Calculated properties

Formula, Space group, Functional, Result, observed
CsPtPb, P21/m, linear response in PBEsol, electron-phonon coupling strength 0.49, -
Zr4IrCu, I422, anisotropic Eliashberg theory in PBEsol, Tc (aniso. Eliashberg) 6.0 K, -
Mo3Rh, Pm-3n, LDA, TDDFT absorption depth at 30.4 nm 5.1 nm; TDDFT absorption depth at 58.4 nm 5.0 nm; reflectivity at 30.4 nm (TDDFT) 5.45 %; reflectivity at 58.4 nm (TDDFT) 33.0 %, -
ordered Mg0.75Zn0.25, P63/mmc, r²SCAN, integrated solar absorptance A_sol of an optically flat surface 15 %; plasmonic quality factor −ε1/ε2 at 300 nm 5.03; power reflection coefficient at 300 nm 88 %; light transmittance τv of a layer of thickness 10 nm under daylight illumination 15 %, -
2H-MoSe2, -, HSE, calculated lowest direct bandgap 1.78 eV, "smallest direct gap = 1.47 eV (single crystal, optical absorption)"
Sr3Al4Ge4, Immm, r²SCAN, enthalpy of formation -0.41 eV/atom, -
TcIrB4, P21/m, r²SCAN+rVV10, enthalpy of formation -0.31 eV/atom, -
MgZrTc4, F-43m, r²SCAN, net magnetic moment μ 0.00 Bohr magnetons per atom, -
Na5Li4NS3, P-43m, r²SCAN, atomic volume 17.1 Å^3/atom, -
RbK2(SeO3)F, Cm, r²SCAN, theoretical density 3.28 g/cm^3; formation energy with respect to competing phases 20 meV atom⁻¹; atomisation energy per atom 3.72 eV/atom, -
SrHfN2, P4/nmm, "a calculation of effective masses (r²SCAN on HSE06's structure, without spin-orbit coupling)", "averaged hole mass from the r2SCAN meta-GGA 0.70 m0; m*_DOS,e 1.06 m0; electron effective mass in the lightest direction 0.24 m0; energy separation to the next conduction band at the CBM 0.65 eV; valence-band DOS effective mass 2.29 m0; lowest hole effective mass in any crystal direction 0.48 m0", -
U3ZrSb5, P63/mcm, r²SCAN+rVV10, maximum local magnetic moment 2.52 μ_B; magnetic polarization J 0.40 T; spin polarization ratio at the Fermi energy (absolute value) 72 %; ferromagnetic stabilization energy relative to the lowest competing magnetic order 7 meV per magnetic atom, -
ordered Mg0.5Zn0.5As2, F222, HSE, atomic volume 22.7 Å^3/atom, -
Li4TiGeO6, Cm, DD-r²SCANH with spin-orbit coupling, calculated band gap 7.87 eV, -
RhAsO, Pca21, GGA-PBE, net magnetic moment μ 0.00 Bohr magnetons per atom, -
Zr4PSI4, P2/m, "a sum over the Fermi surface (r²SCAN on LDA's structure, without spin-orbit coupling)", "average plasma frequency ωp 3.42 eV; ωp,min over all directions 0.70 eV; intraband plasma frequency maximised over crystal directions 4.16 eV; root-mean-square band velocity at EF 5.05 10⁵ m/s; bulk resistivity times mean free path, ρ0λ 26.9 10⁻¹⁶ Ω m²; best-axis ρλ product 18.3 10⁻¹⁶ Ω m²", -